{"formula": "magnesium hexafluorozirconate", "sg": "P4/mmm", "case": "+0.8% equibiaxial strain in (001)", "xc": "r2SCAN", "mean atomic volume [Å^3/atom]": 16.9}
{"formula": "PbCuY", "sg": "P63/mmc", "xc": "PBEsol", "mean atomic volume [Å^3/atom]": 21.8}
{"formula": "CoPd2IrGe8", "sg": "C2", "xc": "PBEsol", "mean atomic volume [Å^3/atom]": 16.1}
{"formula": "Sn3CuAgAu7", "sg": "Imm2", "case": "uniaxial strain ε = +1.2% along [010]", "xc": "r2SCAN", "mean atomic volume [Å^3/atom]": 18.5}
{"formula": "Mo2NbS3Se3", "sg": "P3m1", "case": "uniaxial strain ε = -0.5% along [1-100]", "xc": "rev-vdW-DF2", "mean atomic volume [Å^3/atom]": 19.4}
{"formula": "carbon ditelluride", "sg": "Pbcn", "xc": "PET-OMAD-S+D3(BJ) (machine-learned potential)", "mean atomic volume [Å^3/atom]": 24.7}
{"formula": "Cu3V", "sg": "P63/mmc", "xc": "LDA", "remark": "not the ground state; doubtful", "mean atomic volume [Å^3/atom]": 11.6}
{"formula": "Co4Fe3Si", "sg": "I4/mmm", "xc": "PBEsol", "mean atomic volume [Å^3/atom]": 10.8}
{"formula": "orthorhombic CaTiO3", "sg": "Pnma", "experimental value": "volume 11.18 Å³/atom (298 K, diffraction)", "xc": "HSE06", "mean atomic volume [Å^3/atom]": 11.1}
{"formula": "CmPt2", "sg": "Fd-3m", "case": "at a pressure of 6 GPa", "xc": "r2SCAN", "mean atomic volume [Å^3/atom]": 18.5}
{"formula": "CsHgNO3Cl2", "sg": "P63/mmc", "case": "+1% biaxial strain in the (10-10) plane", "xc": "r2SCAN", "mean atomic volume [Å^3/atom]": 22.0}
{"formula": "PbCuAu2Te4", "sg": "I-42m", "xc": "r2SCAN+SOC", "mean atomic volume [Å^3/atom]": 31.0}
{"formula": "Cu2Fe", "sg": "Fmmm", "case": "+0.75% equibiaxial strain in (001)", "xc": "PBEsol", "remark": "not the ground state", "mean atomic volume [Å^3/atom]": 11.3}
{"formula": "Co7Ag", "sg": "P-6m2", "case": "+1.2% uniaxial strain along [11-20]", "xc": "EAM (force field)", "mean atomic volume [Å^3/atom]": 12.0}
{"formula": "Al2Co2AuFeTi2", "sg": "P-4m2", "case": "-1.5% equibiaxial strain in (001)", "xc": "SevenNet-l3i5 (machine-learned potential)", "remark": "doubtful: it relaxed to a cell whose proportions differ from the given one's by over 8%", "mean atomic volume [Å^3/atom]": 13.2}
{"formula": "SnAg5Sb", "sg": "P4/mmm", "xc": "optPBE-vdW", "mean atomic volume [Å^3/atom]": 21.8}